Computed values

Q: What does PBE give for MnPtNi6 in Fm-3m (+1.5% uniaxial strain along [001])?
A: The magnetic moment per atom is 0.91 μB per atom.

Q: What does PET-MAD-S 1.6+D3(BJ) (machine-learned potential) give for orthorhombic AuBiF4 in Cmmm?
A: The frequency of the lowest Γ-point optical mode (negative values denote imaginary frequencies) is -188.5 1/cm.

Q: What does LDA give for orthorhombic CsCdClI2 in Pmmm?
A: The calculated E_g (direct) is 1.548 eV.

Task: estimate the r²SCAN+SOC result for trigonal CrMoN2 in P-3m1 (+3% biaxial strain in the (0001) plane) (remark: doubtful).
Answer: DOS near E_F (about ±0.2 eV) 0.711 states/eV per atom and mean carrier speed at the Fermi energy 4.061 10⁵ m/s

Q: What does MACE-MPA-0 (machine-learned potential) give for orthorhombic sodium lanthanum titanate in Amm2?
A: The frequency of the lowest Γ-point optical mode (negative values denote imaginary frequencies) is 44.33 1/cm.

Q: What does PBE+D4 give for orthorhombic NaLiC2 in Imm2 (+3% biaxial strain in the (010) plane, other dimensions held) (remark: doubtful)?
A: The frequency of the lowest Γ-point optical mode (negative values denote imaginary frequencies) is 182.2 1/cm.

Q: What does WC give for fluorite calcium difluoride?
A: The mean atomic volume is 13.4 A^3/atom.
Experiment gives it a volume of 13.59 Å³/atom (298 K, diffraction).

Q: What does PBEsol give for Nb3Mo3PtAl in Pmm2?
A: The DOS near E_F (about ±0.2 eV) is 1.109 states/eV per atom.

Q: What does PBEsol give for trigonal AgHgI2 in P3m1?
A: The mean atomic volume is 37.9 A^3/atom.

Task: estimate the HSE06@PBE result for monoclinic In2GeSiO7 in Cm.
Answer: calculated E_g 4.23 eV

Task: estimate the r²SCAN+rVV10 result for a 2D slab of Sn3Se5S (+2% biaxial strain in its plane) (remark: doubtful).
Answer: ionization potential (IP) 6.52 eV

Task: estimate the LDA result for WC-type NbN in P-6m2.
Answer: DOS near E_F (about ±0.2 eV) 0.123 states/eV per atom, VRH shear modulus G 235.4 GPa, Young's modulus E in the Hill approximation 578.0 GPa, elastic modulus C11 625.0 GPa, elastic modulus C12 235.3 GPa and elastic modulus C13 158.3 GPa
As measured, NbN (hexagonal epsilon, P63/mmc) has a shear modulus of 201 GPa (ceramic, 300 K, ultrasonic measurements). As measured, NbN (ε, hexagonal, P63/mmc) has a Young's modulus of 480 GPa.